Calculated properties

With optPBE-vdW, we obtain for a neutral Si interstitial in Ga4Zn3Sr2Si (P-4m2) (supercell of 30 atoms) an electronic DOS in a window of about ±0.4 eV centered on the Fermi energy of 0.299 states/eV per atom.
With WC, we obtain for Ag substituting for Si in Pt2Si (I4/mmm) (1 in 8) (remark: doubtful: it includes the strain energy of another functional's geometry) an energy of substitution of 3.39 eV.
Calculations on NbRh2Al (P4/mmm) with HSE (remark: doubtful: it includes the strain energy of another functional's geometry) yield a formation energy from the elements of -0.98 eV/atom.
With HSE, we obtain for a (11-20)-oriented Al2Ta3ZrC2 surface (P3m1) (6.2 Å thin film) an electronic DOS in a window of about ±0.2 eV centered on the Fermi energy of 0.431 states/eV per atom.
With GGA-PBEsol, we obtain for a neutral As vacancy (site 2 of 3) in Y6PAs5 (C2/m) (supercell of 36 atoms) an electronic DOS in a window of about ±0.4 eV centered on the Fermi energy of 0.221 states/eV per atom.
Calculations on neutral P on the As site in ordered InP0.75As0.25 (P3m1) (32-atom cell, chemical potentials of the pure elements) with HSE (remark: doubtful: it includes the strain energy of another functional's geometry) yield an E_form of 0.06 eV.
Calculations on RhRuZrHf (F-43m) with r²SCAN yield a formation energy from the elements of -0.80 eV/atom.
With HSE, we obtain for SnPb4S4Se (Imm2) a volume per atom of 26.8 Å³ per atom.
With r²SCAN, we obtain for AlGa2InP4 (Pm) a calculated largest energy gap near the Fermi level of 1.598 eV and a calculated occupied-unoccupied gap of 1.598 eV.
With HSE, we obtain for a (1 1 0)-oriented TlHgYMg surface (F-43m) (10.2 Å thin film) a calculated band gap of 0.00 eV.
With GGA-PBEsol, we obtain for neutral Mg on the In site in In3Pd3Mg (R-3m) (supercell of 28 atoms) an electronic DOS in a window of about ±0.4 eV centered on the Fermi energy of 0.393 states/eV per atom.
With r²SCAN, we obtain for AuCu3-type UPb3 (Pm-3m) (remark: not the ground state) an electronic DOS in a window of about ±0.4 eV centered on the Fermi energy of 1.355 states/eV per atom, a spin polarization around the Fermi energy of 58.70 % and a maximum spin magnetic moment on a single atom of 2.748 μB. In experiments on it, the ordered moment is 1.7 μB (for U, roughly).
Calculations on SnCu4SiS6 (Cm) with optB86b-vdW (remark: doubtful: it includes the strain energy of another functional's geometry) yield a formation energy from the elements of -0.49 eV/atom.
With SG4, we obtain for a (1 1 0)-oriented Ru3Sc4Si surface (P4/mmm) (9.1 Å thin film) (remark: doubtful: it includes the strain energy of another functional's geometry) a surface energy γ of 2.04 J m-2.
With GGA-PBEsol, we obtain for a neutral Ir vacancy (4-fold site) in Ga4AgIr3Sr2 (P-4m2) (supercell of 30 atoms) an electronic DOS in a window of about ±0.4 eV centered on the Fermi energy of 0.514 states/eV per atom.
Calculations on HgCd2SSe2 (P3m1) with GGA-PBEsol yield a formation energy from the elements of -0.46 eV/atom.
Calculations on the (110) surface of HfMnIrRh (F-43m) (6.6 Å film) with HSE yield a work function Φ of 4.41 eV.
With r²SCAN, we obtain for Sr2AgPdNi2Au6 (C2) a formation energy from the elements of -0.38 eV/atom.
With GGA-PBEsol, we obtain for GaPdSr (P-62m) a volume per atom of 21.5 Å³ per atom.
With GGA-PBEsol, we obtain for a (1 1 0)-oriented ordered GeS0.5Te0.5 surface (P21/m) (13.1 Å thin film) a surface energy γ of 0.34 J m-2.
With GGA-PBEsol, we obtain for neutral Pd on the In site in In3Au3Pd2 (P31m) (24-atom cell, chemical potentials of the pure elements) an E_form of 0.58 eV.
Calculations on a (11-20)-oriented ZnHg2MgTe4 surface (R3m) (4.5 Å thin film) with r²SCAN+D4 (remark: doubtful: it includes the strain energy of another functional's geometry) yield a surface energy γ of 0.26 J m-2.
With r²SCAN+rVV10, we obtain for a (10-10)-oriented Al3CuNb2 surface (P63/mmc) (13.3 Å thin film) an electronic DOS in a window of about ±0.2 eV centered on the Fermi energy of 0.434 states/eV per atom.
With r²SCAN, we obtain for neutral Al on the As site (site 1 of 5) in Al2GaIn2As5 (Imm2) (30-atom cell, chemical potentials of the pure elements) an E_form of 3.34 eV.